First-principles data

When t-zirconium(IV) oxide ((110) plane strained biaxially by -3%) is calculated with PET-OMat-S (machine-learned potential), the mean atomic volume is 11 Å³/atom. Measurements on unstrained ZrO2 (P42/nmc) find a volume of 11.13 Å³/atom (diffraction).

When YGa2N3 (space group P-3m1) is calculated with PBE, the mean atomic volume is 11 Å³/atom.

We ran PET-OMAD-S (machine-learned potential) on cubic SrTiO3 (space group Pm-3m) (+1% uniaxial strain along [001]) and found that its mean atomic volume is 12 Å³/atom. In experiments on unstrained SrTiO3 (Pm-3m), the volume is 11.85 Å³/atom (diffraction).

We ran PBE on Mn23B3C3 (space group R3m, rhombohedral) and found that its mean atomic volume is 10 Å³/atom.

When LaLuAl2O6 (space group P-3m1, trigonal) is calculated with PBE, the mean atomic volume is 12 Å³/atom.

We ran PET-OMat-S (machine-learned potential) on Li2FeO3 (space group C2/m, monoclinic) ((001) plane strained biaxially by -2%) and found that its mean atomic volume is 9 Å³/atom.

When Ba2OS (space group R-3m, rhombohedral) ((0001) plane strained biaxially by +1%) is calculated with PET-OMat-S (machine-learned potential), the mean atomic volume is 28 Å³/atom.

We ran r2SCAN on Ga6N5P (space group P3m1, trigonal) and found that its mean atomic volume is 13 Å³/atom.

We ran r2SCAN on Pb2ZrSnO6 (space group Pmm2) and found that its mean atomic volume is 14 Å³/atom.

We ran SevenNet-0 (machine-learned potential) on SnGe3Te4 (space group Cmmm) and found that its mean atomic volume is 28 Å³/atom.

When Ti4CN3 (space group Cmmm, orthorhombic) (+1.2% [001] uniaxial strain) is calculated with MACE-MPA-0 (machine-learned potential), the mean atomic volume is 10 Å³/atom.

We ran GFN1-xTB (tight binding) on Ru11Mo (space group Pmm2, orthorhombic) (+1% [100] uniaxial strain) and found that its mean atomic volume is 15 Å³/atom.